Simulation summary

K2FeAlB2P4O16(OH)2 (P1) / r2SCAN+U / largest spin moment within a sphere: 4.05 μB
Sc5As3 (P63/mcm) / r2SCAN / largest spin moment within a sphere: 0.26 μB
Cu2F5 (C2/c) / r2SCAN / largest spin moment within a sphere: 0.97 μB / best other order less best altermagnet: -107 meV per magnetic atom
NaPuF4 (P4/mmm) / r2SCAN+U / largest spin moment within a sphere: 4.45 μB
MgNbMn4 (F-43m, no. 216) / r2SCAN / largest spin moment within a sphere: 2.80 μB / best other order less best altermagnet: -41 meV per magnetic atom
Cr4SnSe8 (R-3m, no. 166) / r2SCAN / largest spin moment within a sphere: 3.10 μB
CoNiIr2 (I-4m2, no. 119) / r2SCAN / largest spin moment within a sphere: 1.89 μB
Ti6InGa2 (P4_2/mnm, no. 136) / r2SCAN / largest spin moment within a sphere: 0.83 μB / best other order less best altermagnet: -9.8 meV per magnetic atom
La2MnTiO6 (P21/c) / r2SCAN+U / largest spin moment within a sphere: 4.18 μB / best other order less best altermagnet: -1.6 meV per magnetic atom
Sc4FeZn (C2/c, no. 15) / r2SCAN / largest spin moment within a sphere: 1.86 μB
Cr3NiB6 (Amm2, no. 38) / r2SCAN / largest spin moment within a sphere: 1.90 μB
Nb4Cr2Si5 (Ibam, no. 72) / r2SCAN / largest spin moment within a sphere: 2.05 μB / best other order less best altermagnet: -60 meV per magnetic atom
La2FePtO6 (P-1, no. 2) / r2SCAN+U / largest spin moment within a sphere: 3.35 μB
Sc5HfIn6 (Immm) / r2SCAN / largest spin moment within a sphere: 0.55 μB
Fe6GaAl5 (Cmmm, no. 65) / r2SCAN / largest spin moment within a sphere: 2.49 μB
K4RuO4 (I4/m) / r2SCAN / largest spin moment within a sphere: 1.00 μB
FeP2O6 (C2/c) / r2SCAN+U / largest spin moment within a sphere: 3.48 μB / best other order less best altermagnet: -1.6 meV per magnetic atom
double perovskite Ca2NiWO6 / r2SCAN+U / largest spin moment within a sphere: 1.71 μB / best other order less best altermagnet: -8.9 meV per magnetic atom [lab value: ordered moment = 1.94 μB (for Ni, at 10 K, by neutron diffraction, on a powder)]
NaVH3BP2O10 (C2/c, no. 15) / r2SCAN+U / largest spin moment within a sphere: 1.56 μB / mean spin splitting in the top 1 eV of filled states: 0.008 eV / mean spin splitting in the bottom 1 eV of empty states: 0.002 eV / best other order less best altermagnet: 0.0 meV per magnetic atom
Ta4Fe7Si6 (Im-3m, no. 229) / r2SCAN / largest spin moment within a sphere: 1.57 μB / best other order less best altermagnet: -39 meV per magnetic atom
Y12Fe5C15 (P-62m, no. 189) / r2SCAN / largest spin moment within a sphere: 1.46 μB
SrZnFe(PO4)2 (P-1, no. 2) / r2SCAN+U / largest spin moment within a sphere: 3.42 μB
SrCaMnNbO6 (I-4m2, no. 119) / r2SCAN+U / largest spin moment within a sphere: 3.26 μB
Nb2VFe3 (R-3m) / r2SCAN / largest spin moment within a sphere: 2.37 μB